With PBE0, we obtain for Cu₂O in Pn-3m (+1% isotropic strain within the (110) plane) a calculated minimum vertical band gap of 2.784 eV. As measured, unstrained Cu2O (Pn-3m) has a band gap of 2.17 eV (yellow exciton series). With PET-OMat-S (machine-learned potential), we obtain for AlBGa₂Sb₄ in P3m1 (remark: without LO-TO splitting) a highest-frequency Γ mode without LO–TO splitting of 500 cm⁻¹. Calculations on Nb3AuN in Pm-3m with r²SCAN+D3(BJ)-ATM+SOC yield a formation enthalpy of -0.65 eV per atom. With PBEsol+SOC, we obtain for CoCu₇ in Fm-3m (remark: not the ground state) a net spin moment of 0.11 Bohr magnetons per atom. With SOGGA11, we obtain for AuLi₂NaO in P4/mmm a formation enthalpy of -0.76 eV per atom. Calculations on B₂CuTi₂ in Cmmm with PET-OMAD-S (machine-learned potential) yield a volume per atom of 10.6 Å³/atom. Calculations on Br₄Rb₂Te in I4/mmm with PBEsol (remark: without LO-TO splitting) yield a highest-frequency Γ mode without LO–TO splitting of 162 cm⁻¹. Calculations on Hf₃ScTa₂ in P-62m with PBEsol+SOC yield a DOS within ~0.2 eV of EF of 1.248 states/eV per atom. With r2SCAN, we obtain for GaIn₃PSb₃ in R3m (at 2 GPa) a ΔV/V of -3.620 %. Calculations on CoLa₂Sn in R3m (+0.8% isotropic strain within the (11-20) plane) with r²SCAN+SOC yield a volume per atom of 25.8 Å³/atom. With HSE06, we obtain for CuNbNiRu in P-1 a calculated E_gap of 0.00 eV. Calculations on LaAsO4 in I41/amd with r²SCAN+D3(BJ) yield a volume per atom of 14.9 Å³/atom. With r2SCAN, we obtain for CuGe₂PdSr in I-4m2 a volume per atom of 19.2 Å³/atom. Calculations on Hg₂Mg₂S₃Se in P3m1 (fixed Mg₂Cd₂S₃Se cell) with DD-PBE0 yield a calculated E_gap of 1.31 eV. With vdW-DF-cx, we obtain for SrZn5 in P6/mmm a DOS within ~0.2 eV of EF of 0.380 states/eV per atom. With PBEsol, we obtain for AlAs₄BIn₂ in Amm2 (at 1 GPa) (remark: without LO-TO splitting) a highest-frequency Γ mode without LO–TO splitting of 536 cm⁻¹. Calculations on CuN₂S₂Y₃ in P-4m2 with PBEsol yield a bulk modulus of 87 GPa. With HSE06, we obtain for BrNU in P4/nmm a net spin moment of 0.67 Bohr magnetons per atom. With r2SCAN, we obtain for Cd₆S₃Se₂Te in P1 a volume per atom of 28.0 Å³/atom. Calculations on Ba₂CuIr in R3m (biaxially strained by +1.5% in the (0001) plane, cell otherwise fixed) with HSE06 (remark: doubtful) yield an average Fermi velocity of 3.122 10⁵ m/s. Calculations on MnCrB2 in Amm2 (on the lattice of WCrB2) with PBEsol yield a net spin moment of 0.59 Bohr magnetons per atom. With BEEF-vdW, we obtain for Pt₂ScSrZn in I-4m2 a DOS within ~0.2 eV of EF of 0.508 states/eV per atom. With HSE06, we obtain for Cu₂K₂S₄Th in C2/m (at 6 GPa) a length of lattice vector a of 14.12 Å, a lattice constant b of 3.910 Å, a c of 7.251 Å, a density of 4.992 g/cm3, a ⟨dNN⟩ of 2.551 Å and a distance from sulfur to the closest atom in its first coordination shell of 2.336 Å. When Cu2K2S4Th (C2/m) is measured, a = 14.522, b = 4.026, c = 7.566 Å (on the paper's own axes). With r²SCAN+SOC, we obtain for Au₃Cu₃Hf₃Ti₂Zr in Cmm2 (uniaxial ε_[001] = +2.4%, ε⊥ = 0) a DOS within ~0.4 eV of EF of 0.512 states/eV per atom. Calculations on CLaRh₂Si₂ in I4/mmm (fixed LaRh₂Si₂N cell) with r2SCAN yield a ⟨dNN⟩ of 2.131 Å and a ⟨d⟩ from the C site to its 2 NNs of 1.759 Å. Calculations on BiO₃Sc in R-3 with rVV10 yield a formation enthalpy of -2.50 eV per atom. Calculations on GeSc2Te4 in R-3m (+0.5% biaxial strain in the (0001) plane) with r²SCAN+rVV10 yield a lowest optical phonon frequency at Γ (imaginary shown as negative) of 44.07 cm⁻¹. Calculations on thortveitite-type Sc2Ge2O7 in C2/m (+3% biaxial strain in the (100) plane, other dimensions held) with HSE06 yield a calculated minimum vertical band gap of 5.924 eV. Calculations on KSbSr in F-43m with RPA@r²SCAN yield a formation enthalpy of -0.87 eV per atom. Calculations on IrRe₃ in Pm-3m with r²SCAN-L yield a volume per atom of 14.7 Å³/atom. Calculations on Ca4Sn3As5 in Cm with PBEsol yield a formation enthalpy of -0.65 eV per atom. Calculations on CaO₄Y₂ in Cmcm with MACE-MPA-0+D3(BJ) (machine-learned potential) yield a volume per atom of 14.2 Å³/atom.